Ba2MgCd3Sb4 (space group C222); SCAN (remark: doubtful: it includes the strain energy of another functional's geometry); E_form: -0.65 eV/atom
NaIH6 (space group R-3m); PBEsol+SOC; E_form: 0.69 eV/atom
MgCd2HgSeTe3 (space group Cm); PBEsol; E_form: -0.46 eV/atom
TaCoSi (space group F-43m); PBEsol; E_form: -0.69 eV/atom
AgInSiTe4 (space group I-4); PET-OMat-S (machine-learned potential); E_form: -0.20 eV/atom
KLiBe2P2 (space group P-3m1); PET-MAD-S 1.6 (machine-learned potential); E_form: -0.60 eV/atom
L12 PdCu3; PBEsol; E_form: -0.09 eV/atom
ScAu4Sn (space group P6/mmm); r²SCAN+SOC; E_form: -0.38 eV/atom
antiperovskite Co3CuN; SOGGA11; E_form: -0.09 eV/atom
Mg2Ni3As (space group R-3m); RPA@r²SCAN; E_form: -0.38 eV/atom
Hf2Ge (space group I4/mcm); LDA; E_form: -0.73 eV/atom
PdAuAg (space group I4mm); SOGGA11; E_form: -0.07 eV/atom
B2 IrAl; LDA; E_form: -0.97 eV/atom; vs experimental value: formation enthalpy -185.5 kJ/mol, or -0.9613 eV/atom (powder, direct synthesis calorimetry)
Mo2VSi3 (space group Amm2); HSE06; E_form: -0.30 eV/atom
Ti2W3N5 (space group P-6m2); PBEsol; E_form: -1.01 eV/atom
Cu2TlAlSeS3 (space group P1); r²SCAN+rVV10+SOC; E_form: -0.63 eV/atom
Hf2AuNi (space group Amm2); HSE06 (remark: doubtful: it includes the strain energy of another functional's geometry); E_form: -0.43 eV/atom
Ga3BNAs3 (space group Pmm2); PBEsol; E_form: -0.07 eV/atom
MnAlPb (space group I4mm); BEEF-vdW (remark: doubtful: it relaxed to a cell whose proportions differ from the given one's by over 8%); E_form: 0.25 eV/atom
Al3N2P (space group P31m); PBEsol; E_form: -0.94 eV/atom
HfFeNiSi2 (space group I-4m2); RPA@r²SCAN; E_form: -0.56 eV/atom
LiKSSe4 (space group I-4); MS-B86bl; E_form: -0.29 eV/atom
In2Ga2SbAs3 (space group C2); PET-MAD-S 1.6 (machine-learned potential); E_form: -0.34 eV/atom
K2Rb2SeSO6 (space group P3m1); PBEsol; E_form: -1.65 eV/atom
Sr6AuN (space group C2/m); PBEsol; E_form: -0.38 eV/atom
NaGeP (space group P3m1); PBEsol; E_form: -0.28 eV/atom
Ga5NAs4 (space group R3m); HSE06; E_form: -0.25 eV/atom
Fe2PdAl3 (space group P-3m1); r²SCAN+rVV10; E_form: -0.38 eV/atom
ZnSbAs2 (space group Cm); PET-OMAD-S (machine-learned potential); E_form: 0.03 eV/atom
Ti2Co (space group I4/mcm); RPA@r²SCAN; E_form: -0.18 eV/atom
Ca2Pd2Si (space group Immm); rev-vdW-DF2 (remark: doubtful: it includes the strain energy of another functional's geometry); E_form: -0.77 eV/atom
Hg4Se3Te (space group Amm2); HSE06; E_form: -0.30 eV/atom